Simulation summary

Nb2CAs MAX phase (P63/mmc)
functional: revPBE+D3
remark: without LO-TO splitting
highest Γ-point phonon frequency: 644 cm^-1

Cs₂SO₄ (Pnma)
functional: HSEsol
remark: the highest polar mode's
zone-center TO phonon frequency: 1176 cm^-1

La₄Ni₃O₁₀ (lanthanum nickel oxide) (Cmce)
functional: PBEsol
V/N: 12 A^3/atom
measured: volume = 12.16 Å³/atom (diffraction)

ZnAl2O4 spinel (Fd-3m)
functional: PBE0
calculated minimum direct band gap: 6.72 eV

CuV₂S₄ (copper vanadium sulfide) (Fd3̄m)
functional: revPBE+D3
remark: in its own antiferromagnetic order
magnetic moment per atom: 0.0 μB/atom

bismuthinite (Bi2S3) (Pnma), on the r2SCAN+rVV10 structure
functional: B3LYP
calculated minimum direct band gap: 2.41 eV
measured: Bi2S3 (Pnma): smallest direct gap = 1.7 eV (electrodeposited film)

titanite-type CaSi₂O₅ (C2/c)
functional: r2SCAN
cell length a: 6.355 Å
unit-cell parameter b: 8.393 Å
cell parameter along the c axis: 6.561 Å
unit-cell angle β: 113.35 °
measured: a = 6.342 Å (single crystal, single-crystal X-ray diffraction at room pressure, on the paper's own axes)

LuMnO₃ (lutetium manganese oxide) (P6₃cm)
functional: vdW-DF3-opt2
spin magnetic moment μ_S on the manganese atom: 3.02 μ_B
measured: ordered moment = 3.7 μB (hexagonal YMnO3 type, for Mn, neutron diffraction)